Calculated properties

We ran DFT-PBEsol on fcc Cu and found that its bulk elastic modulus is 166 GPa. As measured, it has a bulk modulus of 140 GPa (293 K, soft). When HfGeO4 (space group Cmmm) (-2.4% biaxial strain in the (010) plane) is calculated with DFT-PBEsol, the maximum first-shell bond length around germanium is 1.935 Å and the ε<sub>zz</sub> (z normal to the (010) plane) is 0.497 %. When Ag2CdTl (space group Pmm2) is calculated with DFT-PBEsol, the DOS near E<sub>F</sub> (about ±0.2 eV) is 0.306 states/eV per atom and the average Fermi velocity is 10.00 10⁵ m/s. We ran DFT-PBEsol on NbZrPbBaO<sub>6</sub> (space group P4/nmm, #129) and found that its enthalpy of formation is -2.72 eV/atom. When a freestanding sheet of MoS<sub>2</sub> (uniaxial strain ε<sub>xx</sub> = +3%, x ∥ shortest lattice vector) is calculated with DFT-HSE06, the conduction band minimum below the vacuum level is 4.20 eV. We ran DFT-PBEsol on GeIn<sub>2</sub>S<sub>2</sub>Te<sub>2</sub> (space group Imm2, #44) (with the lattice vectors of GeSb<sub>2</sub>S<sub>2</sub>Te<sub>2</sub>) and found that its DOS near E<sub>F</sub> (about ±0.2 eV) is 0.325 states/eV per atom. When Ni<sub>3</sub>Lu<sub>2</sub>Si<sub>5</sub> (space group Ibam, #72) is calculated with DFT-PBE, the a-axis length is 9.563 Å, the cell length b is 10.95 Å, the c lattice constant is 5.613 Å, the mass per unit volume is 7.531 g/cm³, the average nearest-neighbor distance is 2.384 Å and the shortest Si–X distance (X in the first shell) is 2.240 Å. When it is measured, a = 9.604, b = 11.014, c = 5.512 Å (powder, X-ray diffraction, on the paper's own axes). We ran PBE+D3(BJ) on PbBi6S10 (space group R-3m) and found that its enthalpy of formation is -0.49 eV/atom. We ran DFT (LDA) on a freestanding sheet of VOCl (isotropic in-plane strain of -1.2%) and found that its DOS near E<sub>F</sub> (about ±0.2 eV) is 0.941 states/eV per atom, its spin polarization ratio near the Fermi energy is 99.33 % and its largest atomic spin magnetic moment is 1.450 μB. When CuBiSeCl2 (space group Cmcm) (+0.8% biaxial strain in the (001) plane) is calculated with PET-MAD-S 1.6+D3(BJ) (machine-learned potential), the V/N is 22.7 Å³ per atom. When a freestanding sheet of Bi<sub>2</sub>Se<sub>2</sub>Te (isotropic in-plane strain of +1.6%) is calculated with DFT-PBEsol, the wavenumber of the lowest-lying optical phonon at the Brillouin zone centre (negative if imaginary) is 41.21 cm-1. When Al<sub>2</sub>InN<sub>3</sub> (space group Cmc2<sub>1</sub>, #36) (uniaxially strained by +1.5% along [001], zero transverse strain) is calculated with DFT-r2SCAN, the calculated energy band gap is 1.88 eV. We ran mBJ on MgSeO<sub>4</sub> (space group Cmcm, #63) (with the lattice vectors of MgSO<sub>4</sub>) and found that its hole effective mass m<sub>h</sub>* harmonically averaged over directions is 2.012 m0. When Sr2CaTi2O7 (space group I4mm) (+2.25% shear strain between [001] and [110]) is calculated with rigid-ion Morse (force field), the strain energy per atom is 1.319 meV/atom and the shear stress component is 1.484 GPa. When AlCo<sub>2</sub>Ta (space group P4/mmm, #123) is calculated with SevenNet-0 (machine-learned potential), the enthalpy of formation is -0.41 eV/atom. When Sc4InAl2N7 (space group R3m) (-0.75% uniaxial strain along [1-100]) is calculated with PET-OMat-S (machine-learned potential), the strain energy per atom is 0.585 meV/atom and the applied uniaxial stress (σ > 0 for tension) is -2.370 GPa. We ran MACE-MPA-0 (machine-learned potential) on PtFeLaGe<sub>2</sub> (space group I-4m2, #119) (-3% biaxial strain parallel to (001)) and found that its strain energy per atom is 13.07 meV/atom and its average in-plane stress (σ<sub>xx</sub> + σ<sub>yy</sub>)/2 (tensile > 0) is -3.924 GPa. We ran PBEsol+D3(BJ) on BeCl2 (space group Ibam) (on the lattice of BeBr2) and found that its calculated lowest direct bandgap is 6.603 eV. When bcc Ta is calculated with DFT-PBE, the V/N is 18.3 Å³ per atom. In experiments on it, the volume is 18.01 Å³/atom (diffraction). When In4As3Sb (space group Amm2) is calculated with PET-OMat-S (machine-learned potential), the VRH shear modulus G is 22.29 GPa, the Hill Young's modulus E<sub>H</sub> is 57.31 GPa, the Voigt-Reuss-Hill Poisson ratio ν<sub>VRH</sub> is 0.285, the empirical Vickers hardness estimate is 3.366 GPa, the v<sub>L</sub> (polycrystal) is 3.731 km s⁻¹ and the aggregate shear-wave velocity V<sub>S</sub> is 2.044 km s⁻¹. We ran DFT-r2SCAN on In<sub>3</sub>ScC<sub>3</sub> (space group P-6m2, #187) (remark: without LO-TO splitting) and found that its highest-frequency Γ mode without LO–TO splitting is 530 cm-1. We ran DFT (LDA) on Ga<sub>2</sub>TeSe (space group P-6m2, #187) (+1.2% biaxial strain parallel to (0001)) and found that its V/N is 26.8 Å³ per atom. We ran DFT-PBEsol on Sc2GaIn3N6 (space group Cm) (-3% biaxial strain in the (100) plane) and found that its average electron effective mass is 0.20 m0. When Sn<sub>2</sub>BiNaO<sub>6</sub> (space group P4mm, #99) (at 1.5 GPa) is calculated with GLLB-SC (remark: doubtful), the hole effective mass m<sub>h</sub>* harmonically averaged over directions is 2.518 m0. When MnCl2 (space group C2/m) (-1% biaxial strain in the (001) plane) is calculated with rev-vdW-DF2, the V/N is 22.0 Å³ per atom. When Ti3Nb3Al2C4 (space group P3m1) (-2% uniaxial strain along [11-20]) is calculated with DFT-PBEsol, the DOS near E<sub>F</sub> (about ±0.4 eV) is 0.316 states/eV per atom, the strain energy per atom is 5.260 meV/atom and the applied uniaxial stress (σ > 0 for tension) is -6.637 GPa. We ran DFT-r2SCAN on Al<sub>3</sub>Ti (space group I4/mmm, #139) (with the lattice vectors of VAl<sub>3</sub>) and found that its DOS near E<sub>F</sub> (about ±0.2 eV) is 0.400 states/eV per atom and its average Fermi velocity is 4.925 10⁵ m/s. We ran WC on Co<sub>2</sub>Mg (space group P6<sub>3</sub>/mmc, #194) (treated as non-magnetic) (remark: doubtful: it includes the strain energy of another functional's geometry) and found that its ΔE vs. the FM-initialized calculation is 39.07 meV per Co atom. We ran DFT (LDA) on wurtzite MgO (with the lattice vectors of ZnO) and found that its elastic stiffness constant C<sub>13</sub> is 95.46 GPa, its elastic stiffness constant C<sub>33</sub> is 194.8 GPa, its elastic stiffness constant C<sub>44</sub> is 49.84 GPa, its Voigt-Reuss-Hill Poisson ratio ν<sub>VRH</sub> is 0.335, its v<sub>L</sub> (polycrystal) is 8.382 km s⁻¹ and its aggregate shear-wave velocity V<sub>S</sub> is 4.179 km s⁻¹. In experiments on MgO (periclase, Fm-3m), the transverse speed of sound is 6.05 km/s (298 K, isotropic aggregate (VRH)). In experiments on unstrained MgO (Fm-3m), the Poisson's ratio is 0.18 (298 K) and the longitudinal speed of sound is 9.57 km/s. We ran PET-OMat-S (machine-learned potential) on Cd<sub>2</sub>SSe (space group P3m1, #156) and found that its VRH shear modulus G is 16.05 GPa, its Hill Young's modulus E<sub>H</sub> is 43.37 GPa, its elastic stiffness constant C<sub>11</sub> is 70.72 GPa, its elastic stiffness constant C<sub>12</sub> is 40.46 GPa, its elastic stiffness constant C<sub>13</sub> is 33.67 GPa and its elastic stiffness constant C<sub>33</sub> is 80.30 GPa. When Zn<sub>2</sub>SiO<sub>4</sub>-II (-2% biaxial strain parallel to (001)) is calculated with DFT-PBE, the a-axis length is 6.980 Å, the c lattice constant is 6.692 Å, the mass per unit volume is 4.540 g/cm³, the average nearest-neighbor distance is 1.746 Å, the shortest O–X distance (X in the first shell) is 1.653 Å and the maximum first-shell bond length around oxygen is 1.653 Å. Experimentally, unstrained Zn2SiO4 (I-42d) has a = 7.007, c = 6.464 Å (diffraction structure refinement). Experimentally, unstrained Zn2SiO4 (willemite, R-3) has a density of 4.04 g/cm³ (specific gravity of natural mineral). When Cs2NaAlH6 (space group Fm-3m) is calculated with revTPSS, the V/N is 15.5 Å³ per atom.